α-SnS [Pnma] was studied in r²SCAN+rVV10, where its formation energy ΔEcp relative to the most competing phases equals 30 meV per atom.
Within DFT (r2SCAN), AlSc9 [Amm2] is found to have a ρ of 3.00 g/cm^3, a formation energy ΔEcp relative to the most competing phases of 61 meV per atom, a cohesive energy (E_coh) of 4.04 eV per atom and a D(EF) of 0.94 per eV per atom.
Within r²SCAN+rVV10, coesite (SiO2) is found to have a modulus of rigidity (G) of 62 GPa and a Young modulus of 156 GPa. In the lab, it shows a shear modulus of 61.6 GPa (coesite, single crystal, 298 K) and a Young's modulus of 157.06 GPa (coesite, 298 K, isotropic aggregate average from single-crystal elastic constants).
Within DFT (r2SCAN), antifluorite Na2O is found to have a calculated bandgap of 2.7 eV.
Within DFT (r2SCAN), ThCaBa2H2O4 [P2_1/c] is found to have a ρ of 5.68 g/cm^3 and a cohesive energy (E_coh) of 5.41 eV per atom.
As2Te3 [Pnn2] was studied in r²SCAN+rVV10, where its bulk modulus B equals 19 GPa. As measured, As2Te3 (C2/m) has a bulk modulus of 24 GPa (powder, high-pressure X-ray diffraction).
Within r²SCAN+U, V3P2O8 [Pmna] is found to have a ρ of 4.23 g/cm^3 and a formation energy ΔEcp relative to the most competing phases of 37 meV per atom.
Within DFT (r2SCAN), Ta24ScAs16S16 [Pm] is found to have a particle elongation (Gibbs–Wulff construction) of 1.07, an equilibrium crystal shape (ECS) flatness of 2.73, a fraction of the Wulff shape covered by the predominant {hkl} family of 55 %, an area-weighted mean surface energy from the Wulff construction of 0.88 J m-2, an E_form (5 nm NP) of -0.749 eV per atom and a sphericity of the Wulff shape of 0.76.
Ga6Ca5O14 [Cmc2_1] was studied in DFT (r2SCAN), where its V/N equals 14 Å^3/atom.
SrV2O9P2 [Pnma] was studied in r²SCAN+U (remark: the magnetic order is undecided), where its largest atom-resolved magnetic moment equals 1.59 Bohr magnetons, its volume magnetization μ0M equals 0.26 T and its lowest energy among non-FM spin configurations, referenced to FM equals 0.0 meV per magnetic atom.
Within DFT (r2SCAN), Pd2K2Se [I4/mmm] is found to have a V/N of 26 Å^3/atom.
Within DFT (r2SCAN), the (001) surface of AgHg2GaS4 [I-42m] is found to have a valence band maximum below the vacuum level of 5.7 eV.
Within r²SCAN+rVV10, Zr2Si(332) [I4/mcm] is found to have a γ_surf of 2.4 J m-2.
paracostibite CoSbS(010) (no spin) was studied in DFT (r2SCAN), where its γ_surf equals 0.9 J m-2.
Within r²SCANh, Ba24ThZr2RuO32 [P4/mmm] is found to have a V/N of 21 Å^3/atom.
Within hybrid DFT (HSE06), MgCs2Te2 [P4_2/mnm] is found to have a calculated minimum vertical gap between the valence and conduction bands of 1.90 eV and a calculated band gap including spin-orbit coupling of 1.81 eV.
Within hybrid DFT (HSE06), Be4Mg3Te7 [P2_1] (carriers: holes) is found to have a mh* in the lightest direction (HSE06) of 0.41 m_e, a maximum effective mass of holes over all directions with the HSE06 hybrid functional of 0.92 m_e, an assured m*_DOS,h (HSE06) of 0.56 m_e, a Nv*K* for holes (HSE06) of 0.9, an assured HSE06 complexity factor for holes of 0.9 and a minimum same-k energy spacing between the topmost valence band and the next near the valence band maximum in HSE06 of 0.03 eV.
Within DFT-PBEsol, CaN4 [I4_1/amd] is found to have a modulus of rigidity (G) of 15 GPa and a Young modulus of 39 GPa.
YSc3Pt4Sb4 [P-43m] was studied in r²SCAN+rVV10, where its modulus of rigidity (G) equals 60 GPa and its Young modulus equals 155 GPa.
C15 Mo2Zr [Fd-3m] was studied in DFT (r2SCAN), where its formation energy equals -0.1 eV per atom. In the lab, Mo2Zr (Fd-3m) shows a formation enthalpy of -17.4 kJ/mol, or -0.06011 eV/atom (powder, high-temperature direct synthesis calorimetry).
Within r²SCAN+rVV10, Hf6Na2P3Te6 [P-31m] is found to have a V/N of 25 Å^3/atom.
Within r²SCAN+rVV10, Bi4RhNi(100) [P2/m] (no spin) is found to have a work function φ of 4.2 eV.
Within r²SCAN+rVV10, SrSeO3 [P21/m] is found to have a formation energy of -2.1 eV per atom. Experimentally, SrSeO3 (phase not stated) has a formation enthalpy of -250.4 kcal/mol (298 K).
MoB [Pnma] was studied in DFT (r2SCAN), where its bulk modulus B equals 323 GPa. Experimentally, MoB (I41/amd) has a bulk modulus of 311 GPa (powder, angle-dispersive X-ray diffraction in a diamond anvil cell).